When MgZnSSe (P3m1) (external pressure of 1.5 GPa) is calculated with DFT (LDA), the effective mass of electrons is 0.17 mₑ.
Experimentally, Mo2N (fcc, Fm-3m) has a density of 9.46 g/cm³. When Mo2N (P42/mnm) is calculated with DFT (r2SCAN), the mass per unit volume is 9.184 g/cc, the mean NN distance is 2.018 angstrom, the unit-cell edge length a is 5.056 angstrom, the lattice parameter c is 2.912 angstrom and the average Mo-site bond length (3 nearest neighbors) is 2.094 angstrom.
When α-LiAlO2 (R-3m) (+0.8% biaxial strain in the (11-20) plane) is calculated with DFT (r2SCAN), the effective mass of electrons is 0.52 mₑ.
Measurements on unstrained BAs (F-43m) find a smallest direct gap of 4.12 eV (298 K, ellipsometry). When cubic boron arsenide (F-43m) (+1.2% equibiaxial strain in (001)) is calculated with GW (G0W0@PBE), the calculated minimum direct band gap is 3.886 eV.
We ran DFT (PBEsol) on AuCu3-type YIn3 and found that its minimum optical phonon frequency ω_min at the Γ point (imaginary modes negative) is 94.42 cm⁻¹, its λep is 0.473 and its conduction-electron mean free path at room temperature is 9.610 nm.
In the lab, AlP (cubic, F-43m) at ambient pressure shows a density of 2.4 g/cm³ (300 K). In the lab, AlP (sphalerite, F-43m) at ambient pressure shows a = 5.451 Å (298 K). We ran DFT (PBEsol) on zinc-blende aluminum phosphide (external pressure of 0.5 GPa) and found that its unit-cell edge length a is 5.466 angstrom, its mass per unit volume is 2.357 g/cc, its mean NN distance is 2.367 angstrom, its smallest first-neighbour distance of aluminum is 2.367 angstrom, its longest Al–X distance (X = first-shell neighbor) is 2.367 angstrom and its relative volume change is -0.566 %.
We ran LAK on CdZrO3 (R-3) (remark: doubtful: it includes the strain energy of another functional's geometry) and found that its ΔEf is -2.83 eV per atom.
In experiments on SrF2 (Fm-3m), the electronic permittivity is 2.07 (on a single crystal) and the refractive index is 1.438 (single crystal, at 589 nm, undoped, refractometer). We ran DFT (PBEsol) on fluorite-type strontium fluoride and found that its minimum optical phonon frequency ω_min at the Γ point (imaginary modes negative) is 216.6 cm⁻¹, its orientationally averaged electronic relative permittivity εr,∞ is 2.280, its mean long-wavelength refractive index is 1.510 and its linear birefringence (e-ray index minus o-ray index) is 0.000.
We ran PBE0 on AlBPSb (P3m1) (+1.6% uniaxial strain along [0001]) and found that its calculated minimum direct band gap is 2.810 eV.
When unstrained AlN (P63mc) is measured, the Poisson's ratio is 0.25 (ceramic, hot-pressed), the longitudinal speed of sound is 10400 m/s (single crystal, thickness extensional mode) and the transverse speed of sound is 6.27 km/s (typical polycrystalline ceramic, density 3.23 g/cm3). When unstrained AlN (wurtzite, P63mc) is measured, the Debye temperature is 1150 K. We ran DFT (PBEsol) on aluminum nitride (AlN) (+0.5% equibiaxial strain in (10-10)) and found that its VRH Poisson's ratio is 0.248, its longitudinal sound speed in the polycrystalline material is 10.50 km/s, its polycrystalline transverse sound velocity is 6.081 km/s and its θD from the mean sound velocity is 916.2 K.
When InBN2 (P-4m2) is calculated with WC, the calculated minimum direct band gap is 0.883 eV.
When BP (zinc blende, F-43m) is measured, the band gap is 2.0 eV. When wurtzite BP (P63mc) is calculated with AM05, the calculated band gap Eg is 0.83 eV.
We ran DFT (PBEsol) on NiCuAl (P3m1) and found that its DOS within ~0.2 eV of EF is 0.536 states/eV per atom, its ⟨vF⟩ is 4.859 10⁵ m/s, its shear modulus (VRH average) is 59.07 GPa, its modulus of elasticity (Hill average) is 156.9 GPa, its C11 is 232.6 GPa and its C12 is 109.0 GPa.
As measured, SiC (P63mc) has a volume of 10.34 Å³/atom (diffraction). We ran DFT (PBEsol) on wurtzite silicon carbide and found that its mean atomic volume is 10.4 Å^3/atom.
We ran DFT (PBEsol) on NiSi2 (Fm-3m) (at 5 GPa) and found that its calculated band gap Eg is 0.00 eV.
When rock-salt YAs (Fm-3m) is calculated with AM05, the DOS within ~0.2 eV of EF is 0.117 states/eV per atom, the direction-averaged Drude plasma frequency is 2.562 eV and the product of resistivity and electron mean free path, averaged over directions is 54.96 10⁻¹⁶ Ω m².